Simulation summary

Pb3O4 in #135, ion: O, by: vacancy, directions: 1
functional: a learned potential (on structures that it relaxed and DFT didn't)
diffusion barrier of oxygen vacancies along the easiest route, computed with a machine-learning force field (MLFF): 0.48 eV

LaNiO3 in #62
functional: DFT-r2SCAN
ΔE_f: -2.49 eV/atom

Nb2RuIrAu2 in #10
functional: DFT-PBEsol
B_0: 214 GPa

La2O2Te in #139, (103) facet
functional: DFT-r2SCAN
remark: about 1.9 eV more on a face of like energy
ionisation potential from a semi-local functional: 4.20 eV
electron affinity (semilocal DFT): 1.74 eV

SrNiO3 in #61
functional: r²SCAN+U
magnetic moment: 0.00 μ_B/atom

Cs6K6Ge8Ta6Si4O45 in #143
functional: DFT-HSE06
calculated VBM–CBM gap: 4.69 eV

Gd2Ge2O7 in Fd-3m, neutral O vacancy
functional: DFT-HSE06
vacancy-induced change in total magnetic moment: 0.00 μ_B

WSiO5 in #85
functional: r²SCAN+U+rVV10
B_0: 64 GPa

CaBi4O9 in #13
functional: DFT-HSE06
calculated lowest direct bandgap: 2.37 eV
bandgap calculated with spin–orbit coupling (SOC): 2.13 eV

Rb2CaHfO4 in #13
functional: DFT-r2SCAN
calculated density: 5.88 g/cc
formation energy ΔE_cp relative to the most competing phases: 17 meV per atom
cohesive energy: 5.48 eV/atom

Zr6In2C in #225
functional: DFT-r2SCAN
shear modulus of elasticity: 33 GPa
tensile modulus: 91 GPa

Be2NiAl2GeO8 in P21/c
functional: r²SCAN+U
shear modulus of elasticity: 138 GPa
tensile modulus: 345 GPa

RbFeSe2 in #15
functional: r²SCAN+rVV10
magnetic moment: 0.00 μ_B/atom

Y4SbTe4 in #87
functional: DFT-PBEsol
magnetic moment: 0.00 μ_B/atom

CoIr3Be4 in #229
functional: DFT-r2SCAN
average volume per atom: 10.4 A^3/atom

SD-Li2PO2N
functional: DFT-r2SCAN
shear modulus of elasticity: 64 GPa
tensile modulus: 156 GPa

CaIn2Se4 in #62, (111) facet
functional: r²SCAN+rVV10
surface energy per unit area: 0.62 J/m2

SnIr2Te2S in P21/c
functional: DFT-HSE06
calculated lowest direct bandgap: 1.29 eV

Li4Sr4Sb3As in Pm
functional: DFT-r2SCAN
B_0: 37 GPa

FeGaCrO4 in #91
functional: r²SCAN+U
average volume per atom: 10.4 A^3/atom

ReOs3Ir3 in #176
functional: DFT-r2SCAN
B_0: 407 GPa

GaCrSe3 in P31c
functional: r²SCAN+rVV10
average volume per atom: 23.1 A^3/atom
lab value: GaCrSe3 (Pnma): volume = 23.41 Å³/atom (diffraction)

Ti3C2Bi2 in R-3m
functional: DFT-r2SCAN
ΔE_f: -0.68 eV/atom

BaSr8Mo3O18 in #1
functional: DFT-r2SCAN
shear modulus of elasticity: 42 GPa
tensile modulus: 112 GPa

Ca3Ir3In in Cmcm
functional: DFT-r2SCAN
calculated density: 8.55 g/cc
formation energy ΔE_cp relative to the most competing phases: 28 meV per atom
cohesive energy: 4.80 eV/atom
electronic DOS g(E_F): 0.49 per eV per atom

MgBeS2 in #122, (102) facet
functional: DFT-r2SCAN
ionization potential (IP): 6.67 eV

Pt27Cu5 in #139
functional: DFT-r2SCAN
ΔE_f: -0.10 eV/atom

SrY4Si3O13 in #174
functional: DFT-HSE06
calculated lowest direct bandgap: 6.18 eV
bandgap calculated with spin–orbit coupling (SOC): 6.18 eV

AlGe2Se6 in #21, (001) facet
functional: r²SCAN+rVV10
work function: 5.54 eV

CaGd3Tb4N8 in #139
functional: DFT-r2SCAN
ΔE_f: -1.71 eV/atom

Cs2ZnGeTe4 in #121
functional: r²SCAN+rVV10
average volume per atom: 36.4 A^3/atom

Ti2SiO5 in #141
functional: r²SCAN+U
calculated lowest direct bandgap: 1.37 eV